Task: estimate the HSE06 result for Na5LiB6O12 [P1].
Answer: theoretical band gap 8.38 eV

Q: What does HSE06+D3 give for monoclinic C₁₂H₈N₄S₂ [#14]?
A: The theoretical band gap is 1.01 eV.

Q: What does GW (G0W0 from HSE06) give for NaClF2 [R-3m]?
A: The theoretical band gap is 7.44 eV.

Task: estimate the HSE06 result for rhombohedral Ba₂(VO)₃(PF₆)F₁₂ [#155].
Answer: theoretical band gap 5.74 eV

Task: estimate the r2SCAN result for rhombohedral Al₃Sn₂F₁₇ [#166].
Answer: theoretical band gap 4.37 eV

Q: What does r2SCAN give for trigonal Mg₃Ta₂N₄ [#164]?
A: The theoretical band gap is 0.00 eV.

Q: What does r²SCAN+rVV10 give for triclinic La₃As₄ [#2]?
A: The theoretical band gap is 0.00 eV.

Task: estimate the r²SCANh result for Cu4ZnS3 [C2].
Answer: theoretical band gap 1.39 eV

Task: estimate the HSE06 result for rhombohedral PrCuO₃ [#167] (remark: 4f levels left out).
Answer: theoretical band gap 1.86 eV

Q: What does r²SCAN+rVV10 give for triclinic Ag₂CuO(SeO₃) [#2]?
A: The theoretical band gap is 0.51 eV.

Q: What does HSE06+D3 give for monoclinic MgGeO₂(OH)₂ [#8]?
A: The theoretical band gap is 5.62 eV.

Q: What does HSE06 give for orthorhombic MgSc₂S₄ [#63]?
A: The theoretical band gap is 1.71 eV.
Experimentally, MgSc2S4 (Fd-3m) has a band gap of 3.0 eV (powder, 300 K, optical).

Task: estimate the rev-vdW-DF2 result for monoclinic ordered GeSe₀.₅S₀.₅ [#6].
Answer: theoretical band gap 0.23 eV
Experimentally, GeSe0.5S0.5 (alloy, Pnma) has a band gap of 1.28 eV (optical absorption).

Task: estimate the HSE06 result for triclinic BaMoO₃F₂ [#2].
Answer: theoretical band gap 5.47 eV

Task: estimate the r²SCAN+rVV10 result for SnNb2O5 [P21/c].
Answer: theoretical band gap 0.00 eV

Task: estimate the r2SCAN result for orthorhombic Ti₂VFe₃Ge₃ [#62].
Answer: theoretical band gap 0.00 eV

Task: estimate the r2SCAN result for triclinic Ti₁₀NbW₃N₁₄ [#1].
Answer: theoretical band gap 0.00 eV

Task: estimate the r²SCAN+U result for rhombohedral Ni₃Mn₂GeO₈ [#160].
Answer: theoretical band gap 0.31 eV

Q: What does HSE06 give for orthorhombic CaSeO₄ [#60]?
A: The theoretical band gap is 4.25 eV.

Q: What does r²SCAN+U give for orthorhombic FeSeF₇ [#36]?
A: The theoretical band gap is 3.77 eV.

Q: What does r²SCAN+rVV10 give for monoclinic Al₂O₂(CO₃) [#4]?
A: The theoretical band gap is 5.30 eV.

Task: estimate the HSE06 result for monoclinic Ca₅ZnO₆ [#12].
Answer: theoretical band gap 5.15 eV

Task: estimate the r2SCAN result for orthorhombic La₂WN₄ [#70] (NSP calculation).
Answer: theoretical band gap 1.85 eV

Task: estimate the HSE06 result for orthorhombic (H₃O)LiSO₄ [#33].
Answer: theoretical band gap 7.69 eV